First-principles data

At the HSE12s+SOC level, In2Al2AsSb3 (Pmm2) (on the lattice of In2Ga2AsSb3) shows a calculated minimum direct energy gap of 0.824 eV.
According to r²SCAN, ordered CGe0.6Si0.4 (No. 160) has a density of states within about 0.2 eV of the Fermi energy of 0.157 states/eV per atom.
At the AM05 level, AgAl3Zr2 (No. 166) shows a density of states within about 0.2 eV of the Fermi energy of 0.838 states/eV per atom.
According to GGA-PBEsol, Cu2CdGeSeTe3 (Cm) (+1.5% biaxial strain in the (001) plane, other dimensions held) has a density of states within about 0.2 eV of the Fermi energy of 0.065 states/eV per atom, an energy difference ΔE with respect to the unstrained lattice of 4.438 meV atom⁻¹ and an average in-plane normal stress (+ tensile, − compressive) of 1.717 GPa.
At the GGA-PBEsol level, AlCsS2 (No. 40) shows a ΔHf of -1.34 eV per atom.
According to r2SCAN+SOC, InLaSc (No. 129) has a density of states within about 0.2 eV of the Fermi energy of 1.497 states/eV per atom.
At the HSE level, Pb5C3Ge2 (I-4m2) shows a bulk elastic modulus of 64 GPa.
At the optB86b-vdW level, Ag2AuZn (No. 119) (same cell size and shape as AuCu2Zn) shows a calculated bandgap of 0.00 eV.
At the SCAN+rVV10 level, AuBiPt6 (No. 225) shows a density of states within about 0.2 eV of the Fermi energy of 0.793 states/eV per atom.
According to LDA, SnGe7C2 (I-4m2) (+2% biaxial strain in the (100) plane) (remark: doubtful) has a density of states within about 0.2 eV of the Fermi energy of 0.209 states/eV per atom.
According to PET-OMAD-S (machine-learned potential), Ir2Mg6Rh (No. 164) has a lowest optical phonon frequency at Γ (imaginary shown as negative) of 65.18 cm^-1.
At the TPSS level, TaS (P63/mmc) shows a density of states within about 0.2 eV of the Fermi energy of 0.612 states/eV per atom and a Fermi velocity averaged over the Fermi surface of 6.116 10⁵ m/s.
According to rev-vdW-DF2, B2 CoFe (+2.4% (110) biaxial strain, out-of-plane dimension fixed) has a magnetic moment of 2.26 Bohr magnetons per atom. In experiments on unstrained Fe0.5Co0.5 (Pm-3m), the saturation moment per atom is 2.42 μB (magnetization).
According to MACE-MPA-0 (machine-learned potential), Al2FeIr2PdTi2 (No. 115) (remark: without LO-TO splitting) has a highest optical phonon frequency at Γ of 303 cm^-1.
At the r²SCAN level, delafossite CuGaO2 (R-3m) (at 5 GPa) shows an εs of 9.6.
According to r2SCAN+SOC, CaCu3Si (No. 107) has a density of states within about 0.2 eV of the Fermi energy of 0.406 states/eV per atom.
According to HSE, ScHfZnCd (P4mm) has a calculated bandgap of 0.00 eV.
At the rSCAN level, CoInIrSc (No. 216) (remark: doubtful: it includes the strain energy of another functional's geometry) shows a ΔHf of -0.47 eV per atom.
According to SOGGA, Cd3MgTe5Zn (No. 160) has a cell volume per atom of 32.4 Å³ per atom.
At the LDA level, CaMg2S3 (C2/m) shows a cell volume per atom of 18.4 Å³ per atom.
According to r²SCAN, Fe2HfMn2Si4Zr (No. 21) ([010]–[001] shear strain: +5.4%) (remark: without LO-TO splitting) has a highest optical phonon frequency at Γ of 514 cm^-1.
According to GGA-PBEsol, Ga2SeTe2 (No. 44) (P = 8 GPa) (remark: doubtful: the gap is so narrow that the bands may be crossed or inverted) has a calculated minimum direct energy gap of 0.339 eV. Experimentally, Ga2SeTe2 (defect zincblende with ordered vacancy planes, F-43m) at ambient pressure has a band gap of 1.22 eV (optical transmission and reflectance).
According to GGA-PBEsol, In6PSbTe4 (No. 12) has a density of states within about 0.4 eV of the Fermi energy of 0.311 states/eV per atom, a VRH shear modulus G of 26.00 GPa, a Hill Young's modulus EH of 67.27 GPa, a Hill-averaged Poisson ratio of 0.294, a longitudinal wave speed cL in a polycrystal of 3.595 km/s and a polycrystalline transverse sound velocity of 1.943 km/s.
At the GGA-PBEsol level, AcCuO6Te (No. 149) shows a me* of 1.25 m0.